{"compound": "CoV2O6", "space_group": "C2/m", "method": "PBEsol+U+SOC", "magnetic moment [Bohr magnetons per atom]": 0.33, "measured": "saturation moment per atom 0.5 μB (powder, in a saturating field, 2 K, SQUID-VSM)"}